Computed values

Sn3Ge2C [P3m1], -3.6% biaxial strain in (0001), no Poisson relaxation; optB88-vdW; electronic DOS in a window of about ±0.2 eV centered on the Fermi energy 0.299 states/eV per atom; elastic strain energy 26.35 meV per atom; mean in-plane normal stress in the tension-positive convention -5.263 GPa
Sn2CaLi [F-43m]; GGA-PBEsol (remark: without LO-TO splitting); top zone-centre optical mode 237 cm^-1
NiCo6Fe2Si3 [I4/mmm]; WC; net magnetization 1.00 μB per atom
AlInO3 [R3m]; r²SCAN; volume per atom 10.9 Å³ per atom
ordered Mg0.5Zn0.5O [P3m1], P3m1 ordering, 33% unlike pairs; DFT-LDA; ΔH_f -2.36 eV per atom
LaKH2 [P-3m1]; GGA-PBE; average Fermi velocity 2.784 10⁵ m/s
Pd2CuAgNi2 [Amm2]; r²SCAN; electronic DOS in a window of about ±0.2 eV centered on the Fermi energy 0.825 states/eV per atom; spin polarization near the Fermi level -66.24 %; largest single-site spin moment (m_max) 0.755 μ_B
AlCu2Mo [F-43m], at the lattice parameters of NiCu2Al; GGA-PBEsol (remark: doubtful); largest single-site spin moment (m_max) 0.393 μ_B
Ca4SbBiO [I4mm]; r²SCAN; second-order elastic constant C13 26.25 GPa; second-order elastic constant C33 65.15 GPa; second-order elastic constant C44 30.26 GPa
tetragonal HfO2, +2% biaxial strain in (110), no Poisson relaxation; WC; frequency of the lowest Γ-point optical mode (negative values denote imaginary frequencies) -28.58 cm^-1
Cu2Ir [P-3m1]; vdW-DF-cx; electronic DOS in a window of about ±0.2 eV centered on the Fermi energy 0.693 states/eV per atom
ErNbO4 [I-4m2], -2% biaxial strain in the (001) plane; SevenNet-l3i5 (machine-learned potential); volume per atom 14.7 Å³ per atom
Ga2InScO6 [P-3m1]; GGA-PBE; calculated direct band gap 2.403 eV
Mo2W5N7 [P-6m2]; GGA-PBEsol; electronic DOS in a window of about ±0.4 eV centered on the Fermi energy 0.520 states/eV per atom
Ge; MACE-MPA-0 (machine-learned potential); volume per atom 23.4 Å³ per atom [experiment: volume = 22.63 Å³/atom (diffraction)]
AlGa2As3 [Cm]; GFN1-xTB (tight binding); frequency of the lowest Γ-point optical mode (negative values denote imaginary frequencies) 44.65 cm^-1
Sr2TiRuO6 [I4/m], +1.5% uniaxial strain along [001]; r²SCAN; volume per atom 12.1 Å³ per atom
AgCuNiIn [F-43m]; DFT-LDA; electronic DOS in a window of about ±0.2 eV centered on the Fermi energy 0.411 states/eV per atom; average Fermi velocity 8.562 10⁵ m/s
Zn3S2Se [Cm], ε_[100] = -1.6%, uniaxial; GGA-PBEsol; average electron effective mass 0.15 mₑ
PbCdS2 [Pmmn]; PET-MAD-S 1.6 (machine-learned potential); volume per atom 23.4 Å³ per atom
ZnCaCl4 [P2/m]; HSE06@PBE; calculated direct band gap 5.159 eV
Zn2GeSe3 [P3m1]; HSE06@PBE; calculated energy gap 1.50 eV
NiVP2S6 [C2]; GGA-PBE; largest single-site spin moment (m_max) 2.160 μ_B
AgTaO3 [Pm-3m]; GGA-PBE; average electron effective mass 0.34 mₑ
NiAs-type NbS [P63/mmc]; PW91; volume per atom 16.0 Å³ per atom [experiment: volume = 15.42 Å³/atom (diffraction)]
rock-salt TiC [Fm-3m]; GGA-PBEsol; volume per atom 9.9 Å³ per atom [experiment: volume = 10.13 Å³/atom (diffraction)]
L12 Fe3Pt [Pm-3m]; rSCAN; volume per atom 13.1 Å³ per atom [experiment: volume = 12.97 Å³/atom (diffraction)]
wurtzite GeC [P63mc]; GGA-PBE; structural energy difference relative to the Pm form -340.1 meV per atom
matlockite-type BiOBr, ε_[100] = +1.5%, uniaxial; GW (G0W0 from LDA); calculated energy gap 3.18 eV [experiment: BiOBr (P4/nmm): band gap = 2.63 eV (undoped, solvothermal microspheres)]
Zn2PBr, sheet, +0.75% uniaxial strain along a shortest lattice vector; HSE06@PBE; calculated energy gap 1.21 eV
Fe6LuGe3Si3 [P-6m2], ferromagnetic (0001) sheets with alternating magnetization; GGA-PBEsol; electronic DOS in a window of about ±0.4 eV centered on the Fermi energy 0.750 states/eV per atom; largest single-site spin moment (m_max) 1.363 μ_B; E − E_FM (reference started ferromagnetic) -19.33 meV per Fe atom
Na2ZnSiO4 [C2221]; HSE06@PBE; calculated direct band gap 5.207 eV